NaLaZr2O6 in Imm2; HSE06@PBE; calculated smallest direct gap 5.829 eV
In3PAsSb in #8, under uniaxial strain of +3% in the [100] direction, other dimensions fixed; SevenNet-0 (machine-learned potential); energy relative to the unstrained cell 5.448 meV/atom; uniaxial stress, positive in tension 1.847 GPa
CaSrTi2O6 in Pmm2; PBEsol0; calculated smallest direct gap 4.644 eV
LiInPI in R3m; DFT-PBEsol; energy of formation -0.58 eV/atom
SnSiO4 in F-43m; rigid-ion Morse (force field) (remark: without LO-TO splitting); top optical phonon 1030 cm-1
ordered Sc0.5Ga0.5N in #8, -2.25% isotropic strain within the (001) plane; DFT (LDA) (remark: doubtful); mean electron mass 0.71 m_e
SnSi2CO8 in #5; DFT (LDA); energy of formation -2.26 eV/atom
barium dihydride in #136; PBE0@PBE; calculated smallest direct gap 3.600 eV
MgEu2BSi2 in #70; PBE+U; largest spin moment on one atom 6.760 μB
PdCu7 in #25; DFT-PBEsol; density of states within about 0.2 eV of the Fermi level 0.329 states/eV per atom
Ba2AgO6I in Fm-3m; DFT-PBEsol (remark: doubtful); longitudinal speed of sound in a polycrystal 4.692 km/s; transverse speed of sound in a polycrystal 2.247 km/s; elastic Debye temperature 305.6 K
Al3NAsSb in #156; DFT-PBEsol; energy of formation -0.19 eV/atom
SnHfGe2 in #160; PET-OMat-S (machine-learned potential); lowest optical phonon at the zone centre (negative if imaginary) 21.38 cm⁻¹
ordered TiSi0.5Ge0.5 in #47; DFT-PBEsol (remark: doubtful); density of states at the Fermi level 0.526 states/eV per atom
Zn4SSeTe2 in Amm2; DFT-PBEsol; density 5.385 g/cm³; mean distance to the nearest neighbour 2.439 Å; lattice constant a 8.192 Å; lattice constant b 8.190 Å; lattice constant c 11.54 Å; mean distance from the Zn site to its 4 nearest neighbours 2.509 Å
ordered Ta0.5Nb0.5O2 in #65; DFT-PBE; volume 12.0 Å³/atom
TiWN in #157, +2.4% isotropic strain within the (0001) plane; DFT (LDA); volume 12.0 Å³/atom
ordered GaTe0.5Se0.5, sheet, ε_biax = +1% in plane; MACE-MPA-0 (machine-learned potential); lowest optical phonon at the zone centre (negative if imaginary) 47.33 cm⁻¹
ordered Sc0.8Ga0.2N in #12; DFT (LDA) (remark: doubtful: the gap is so narrow that the bands may be inverted); mean electron mass 0.27 m_e
PtSe in #225; WC; volume 17.9 Å³/atom
Ru2FeBi in Fm-3m; DFT-PBE (remark: doubtful); energy of formation 0.40 eV/atom
ordered Hf0.5Zr0.5O2 in #59; HSE06@PBE; calculated smallest direct gap 6.305 eV
GdIn in #221; DFT-PBEsol; volume 26.2 Å³/atom; vs measured: volume 28.09 Å³/atom (diffraction)
perovskite barium metastannate, lattice parameters set to PbSnO3 values; PBE0@PBE; calculated smallest direct gap 3.679 eV; vs measured: unstrained BaSnO3 (cubic perovskite, Pm-3m): smallest direct gap 3.57 eV (single crystal, 300 K, STEM-EELS)